First-principles data

compound	symmetry	theory	result	observed
AcGe2LiPt2	P-3m1	r2SCAN meta-GGA	resistivity times mean free path along worst axis 38.8 ×10⁻¹⁶ Ω m²	-
GaMg4Zn3	R-3m	r2SCAN meta-GGA	electrons per atom (filled shells, Zn 3d) 10; band centre from the Fermi level (filled shells, Zn 3d) -7.72 eV; electrons per atom (filled shells, Ga 4s) 1.7; band centre from the Fermi level (filled shells, Ga 4s) -6.44 eV; electrons per atom (filled shells, Ga 4p) 3.6; band centre from the Fermi level (filled shells, Ga 4p) -2.94 eV	-
CuInRhSc	F-43m	r2SCAN meta-GGA	unscreened plasma energy of free electrons 5.56 eV; lowest plasmon 12.94 eV; plasmonic quality −ε1/ε2 at 633 nm 0.15; sunlight absorbed by an opaque piece 42 %; daylight through a 10 nm film 40 %; mean interband ε2 from 800 to 2500 nm 25	-
La2MgIr4Sb3	P-4m2	r2SCAN meta-GGA	mean interband ε2 from 800 to 2500 nm 27	-
As2GaNa3	Ibam	r2SCAN+rVV10	bulk modulus 20 GPa	-
Ga2Gd3	I4/mcm	r2SCAN meta-GGA	volume 25.9 Å³/atom	volume = 25.62 Å³/atom (diffraction)
Cr2O8PaSr	I-4m2	HSE06 hybrid DFT	sizes of the largest moments within atomic spheres (Cr) 1.51 μB	-
AgF4Na2	P21/c	r2SCAN shifted to the HSE06 gap	refractive index at 589 nm (at 25° from a) 1.47; refractive index at 589 nm (along b) 1.58; refractive index at 589 nm (at 50° from c) 1.62	-
Ca2CuGeSi2	Fmmm	r2SCAN meta-GGA	field gradient Vzz (Cu) 4.69 ×10²¹ V/m²; field gradient's asymmetry (Cu) 0.28; quadrupole coupling size (Cu) 25.0 MHz; highest NQR line (Cu) 12.6 MHz; field gradient Vzz (Ge) 5.52 ×10²¹ V/m²; field gradient's asymmetry (Ge) 0.14	-
Br2PtS	P-1	r2SCAN+rVV10	distance to the next valence band 0.04 eV	-
K2NpO6Ta	Fm-3m	r2SCAN+U	mean Bader basin volume (K) 16.9 Å³; mean Bader basin volume (Np) 14.8 Å³; mean Bader basin volume (Ta) 9.1 Å³; mean Bader basin volume (O) 14.0 Å³	-
Cd2Ge2As3P	C2	r2SCAN+rVV10	bulk modulus 67 GPa	-
Sc4Se2Si	Cmcm	r2SCAN meta-GGA	net magnetic moment 0.09 μB/atom	-
Ag2InBi2	P21/m	r2SCAN+rVV10	unscreened plasma energy of free electrons 5.27 eV; least unscreened plasma energy over polarisations 4.80 eV; lowest plasmon 10.96 eV; plasmonic quality −ε1/ε2 at 633 nm 0.85; sunlight absorbed by an opaque piece 24 %; daylight through a 10 nm film 16 %	-
Cu2GeSe3	Cc	GW (G0W0 from HSE06)	quasiparticle weight at valence top 0.71; quasiparticle weight at conduction bottom 0.74	-
CrIn2Se6Zr2	C2/m	r2SCAN+rVV10	net magnetic moment 0.00 μB/atom	-
Y2HfNiCu2Al3	Amm2	r2SCAN meta-GGA	states at Fermi level with spin-orbit coupling 0.67 per eV per atom; cohesive energy with spin-orbit coupling 4.65 eV/atom	-
La2Rh3CuGe4	P-4m2	r2SCAN meta-GGA	interband ε2 (0.5 eV) 98; interband ε2 (0.75 eV) 57; interband ε2 (1 eV) 31; interband ε2 (1.25 eV) 24; interband ε2 (1.5 eV) 16; interband ε2 (2 eV) 9.9	-
C13H15NO2	P-1	r2SCAN+rVV10	electrons per atom (filled shells, C 2p) 2.8; band centre from the valence band top (filled shells, C 2p) -5.05 eV; electrons per atom (filled shells, H 1s) 0.7; band centre from the valence band top (filled shells, H 1s) -5.64 eV; electrons per atom (filled shells, O 2p) 4.3; band centre from the valence band top (filled shells, O 2p) -4.86 eV	-
BaPt2	P6/mmm	r2SCAN meta-GGA	formation energy -0.85 eV/atom	-
C12H14MgN4O10	P-1	r2SCAN+rVV10	volume 9.1 Å³/atom	volume = 9.51 Å³/atom (292 K, diffraction)
CaI8Rb6	R-3	r2SCAN+rVV10 shifted to the HSE06 gap	onset of direct absorption at 1 per μm 4.79 eV; calculated onset above band gap 0.05 eV; onset of direct absorption at 10 per μm 5.39 eV; direct absorption at 589 nm 0.00 per μm; efficiency of an ideal solar cell 0.5 μm thick by direct absorption 0.0 %	-
In5NiZr	P4/mmm	r2SCAN meta-GGA	electrons per atom (filled shells, Zr 4d) 3.3; band centre from the Fermi level (filled shells, Zr 4d) -2.36 eV; electrons per atom (filled shells, Ni 3d) 8.9; band centre from the Fermi level (filled shells, Ni 3d) -2.23 eV; electrons per atom (filled shells, In 5s) 1.1; band centre from the Fermi level (filled shells, In 5s) -6.29 eV	-
Al4Ga3Sr	P4/mmm	r2SCAN meta-GGA	permittivity at 633 nm (ε1) -3.2; permittivity at 633 nm (ε2) 30	-
Mg2Pd3Sc2	R-3m	r2SCAN meta-GGA	unscreened plasma energy of free electrons 4.29 eV; least unscreened plasma energy over polarisations 3.92 eV; lowest plasmon 10.97 eV; plasmonic quality −ε1/ε2 at 633 nm 0.71; sunlight absorbed by an opaque piece 39 %; daylight through a 10 nm film 41 %	-
Ag6BaTe4	Cm	r2SCAN+rVV10	mean Bader basin volume (Ag) 21.7 Å³; mean Bader basin volume (Ba) 28.2 Å³; mean Bader basin volume (Te) 34.5 Å³	-
CoF6Na2Zn	P21/c	r2SCAN+U	gap slope with pressure -10.8 meV/GPa; calculated gap slope with log volume 0.84 eV; calculated least direct gap slope with log volume 0.76 eV; log moment slope with log volume -0.01; hydrostatic bulk modulus 77.7 GPa	-
As3BiSe2Y6	C2/m	r2SCAN+rVV10	unscreened plasma energy of free electrons 3.93 eV; least unscreened plasma energy over polarisations 3.72 eV; lowest plasmon 16.32 eV; sunlight absorbed by an opaque piece 63 %; daylight through a 10 nm film 55 %; width of hyperbolic range 0.00 eV	-
SrAgBiS3	P21/m	r2SCAN+rVV10 shifted to the HSE06 gap	calculated onset above band gap 0.60 eV; onset of direct absorption at 10 per μm 3.13 eV; direct absorption at 589 nm 0.32 per μm; efficiency of an ideal solar cell 0.5 μm thick by direct absorption 11.8 %	-
Cu4FeSe4	I-42m	HSE06 hybrid DFT	calculated band gap 0.00 eV	-
Cl6Cr2Na	C2/m	r2SCAN+U	magnetisation 0.39 T	-
Fe2Ni3	Fdd2	r2SCAN meta-GGA	nearest neighbours (Fe–Ni) 2.38 Å	-